Computed values

r2SCAN meta-GGA run on marcasite-type platinum dibismuthide finished: lattice parameter a = 5.635 angstrom, unit-cell parameter b = 6.805 angstrom, c = 4.203 angstrom, ρ = 12.63 g/cm³, average nearest-neighbor distance = 2.767 angstrom, shortest interatomic contact = 2.767 angstrom; vs measured: PtBi2 (pyrite, Pa-3): density 13.526 g/cm³ (298 K)
r2SCAN meta-GGA run on orthorhombic ordered ZnS0.6Se0.4 in Imm2 finished: lattice parameter a = 3.889 angstrom, unit-cell parameter b = 19.44 angstrom, c = 5.491 angstrom, ρ = 4.648 g/cm³, average nearest-neighbor distance = 2.356 angstrom, shortest interatomic contact = 2.335 angstrom
rVV10 run on monoclinic TiMo3STe7 in Pm, substitutional bromine impurity at the tellurium site (site 1 of 7), 1 in every 14 substituted finished: lattice parameter a = 6.223 angstrom, unit-cell parameter b = 3.571 angstrom, c = 13.80 angstrom, average distance from the dopant site to its 3 nearest neighbors = 2.652 angstrom, relative variation of the volume per atom = -1.812 %
r2SCAN meta-GGA run on triclinic Ba2LaRuO6 in P-1, substitutional cesium impurity at the barium site, 1 in every 6 substituted (remark: not the ground state) finished: lattice parameter a = 6.064 angstrom, unit-cell parameter b = 6.072 angstrom, c = 6.067 angstrom, average distance from the dopant site to its 12 nearest neighbors = 3.151 angstrom, relative variation of the volume per atom = 0.659 %
r2SCAN meta-GGA run on rhombohedral Ti4MoC5 in R-3m, substitutional scandium impurity at the titanium site (site 1 of 2), 1 in every 16 substituted finished: lattice parameter a = 3.066 angstrom, c = 37.79 angstrom, average distance from the dopant site to its 6 nearest neighbors = 2.232 angstrom, relative variation of the volume per atom = 1.017 %
r2SCAN meta-GGA run on Rb2WClBr5 in I4mm, I substituting for Br (site 1 of 2), 1 in 20 finished: lattice parameter a = 7.456 angstrom, c = 10.40 angstrom, mean distance between the dopant and the closest atom = 2.714 angstrom, relative variation of the volume per atom = 1.491 %
HSE06+D3 run on Al2S2Se in C2/m finished: lattice parameter a = 20.05 angstrom, unit-cell parameter b = 3.558 angstrom, c = 6.025 angstrom, ρ = 3.051 g/cm³, average nearest-neighbor distance = 2.286 angstrom, β (conventional cell) = 93.25 degrees
DFT (PBEsol) run on orthorhombic FeCo2PtNi4 in Pmmm finished: lattice parameter a = 3.534 angstrom, unit-cell parameter b = 3.597 angstrom, c = 7.026 angstrom
r2SCAN meta-GGA run on CuInSTe in Cc finished: lattice parameter a = 8.303 angstrom, unit-cell parameter b = 8.308 angstrom, c = 7.200 angstrom
r2SCAN+D3(BJ) run on GeS2 in P42/nmc finished: lattice parameter a = 3.474 angstrom, c = 10.97 angstrom; vs measured: a = 3.469, c = 10.975 Å (powder, Rietveld refinement)
r2SCAN meta-GGA run on monoclinic Hf8CN5 in Cm finished: lattice parameter a = 10.20 angstrom, unit-cell parameter b = 4.530 angstrom, c = 9.057 angstrom
r2SCAN meta-GGA run on tetragonal AuAg2Sn in I-4m2, substitutional copper impurity at the gold site, 1 in every 8 substituted finished: lattice parameter a = 4.359 angstrom, c = 7.887 angstrom, average distance from the dopant site to its 12 nearest neighbors = 2.937 angstrom, relative variation of the volume per atom = -1.000 %
r2SCAN meta-GGA run on tetragonal PtPd12Sn3 in P4/mmm, substitutional copper impurity at the palladium site (site 2 of 5), 1 in every 24 substituted finished: lattice parameter a = 4.016 angstrom, c = 15.54 angstrom, average distance from the dopant site to its 12 nearest neighbors = 2.787 angstrom, relative variation of the volume per atom = -0.509 %
r2SCAN meta-GGA run on BaIn2As2 in P2/m, Se substituting for As (site 2 of 4), 12.5% Se finished: lattice parameter a = 10.28 angstrom, unit-cell parameter b = 4.450 angstrom, c = 13.42 angstrom, average distance from the dopant site to its 3 nearest neighbors = 2.817 angstrom, relative variation of the volume per atom = 1.467 %
DFT (PBEsol) run on orthorhombic Pd13Au3 in Amm2 finished: lattice parameter a = 7.810 angstrom, unit-cell parameter b = 7.830 angstrom, c = 7.853 angstrom
r2SCAN meta-GGA run on WC-type ruthenium monoboride, substitutional nitrogen impurity at the boron site, dopant: N, 25% finished: lattice parameter a = 2.892 angstrom, c = 2.777 angstrom, average distance from the dopant site to its 6 nearest neighbors = 2.161 angstrom, relative variation of the volume per atom = -0.319 %